Computed values

compound	space group	system	theory	remark	result	expt.
ordered PbSe$_{0.8}$Te$_{0.2}$	R$\bar{3}$m	P = 2 GPa	r2SCAN	without LO-TO splitting	highest zone-center phonon 154 cm⁻¹	-
lonsdaleite-type Sn	-	-1.5% (0001) biaxial strain	HSE06	-	calculated band gap 0.00 eV	unstrained Sn (α): band gap 0.0 eV (0 K, direct)
In$_2$BiSbS$_6$	Pmn2$_1$	-	evGW@r²SCAN	-	calculated band gap 2.56 eV	-
AgTeO	P1	-2% biaxial strain in the (001) plane	PBEsol	doubtful	mean electronic relative permittivity 11.79; long-wavelength refractive index (mean over directions) 3.433	-
WC-type ZrS	P$\bar{6}$m2	-	PET-OMAD-S (machine-learned potential)	-	volume 17.3 Å³ per atom	ZrS (P4/nmm): volume 19.88 Å³/atom (diffraction)
YAgSe2	P2/m	-	PBEsol	-	volume 25.1 Å³ per atom	-
ScBrCl2	P1	-	r²SCAN+D3(BJ)	-	formation energy -2.39 eV per atom	-
Cu$_2$HgTiSe$_4$	I$\bar{4}$2m	-	PET-OMat-S (machine-learned potential)	-	shear modulus (Hill average) 15.07 GPa; Young's modulus (Hill average) 41.63 GPa; elastic constant C11 70.86 GPa; elastic constant C12 52.08 GPa; elastic constant C13 52.39 GPa; elastic constant C33 72.47 GPa	-
laurite (RuS$_2$)	-	P = 6 GPa	GLLB-SC	-	calculated band gap 1.76 eV	RuS2 (Pa-3) at ambient pressure: band gap 1.22 eV (single crystal, optical absorption)
HSbS$_2$	C2/m	+1.6% (010) biaxial strain	r²SCAN+D3(BJ)	-	volume 21.6 Å³ per atom	-
B4N3P	Pm	-	PBEsol	-	formation energy -0.68 eV per atom	-
SrP	P$\bar{6}$2m	-	HSE06	-	calculated band gap 1.15 eV	-
Cu$_2$ZnSnS$_4$	I$\bar{4}$	+2% strain applied along the [001] axis	r²SCAN+SOC	-	energy relative to the unstrained cell 1.353 meV/atom; uniaxial stress, positive in tension 1.120 GPa	-
Ba$_2$AgAs	R$\bar{3}$m	-	PET-OMat-S+D3(BJ) (machine-learned potential)	without LO-TO splitting	highest zone-center phonon 130 cm⁻¹	-
Sc3NiCu2	Cmmm	at 6 GPa	r2SCAN	-	density of states within about 0.2 eV of the Fermi level 0.618 states/eV per atom	-
Ba$_2$MgCu	R3m	-	MACE-MPA-0 (machine-learned potential)	-	formation energy -0.01 eV per atom	-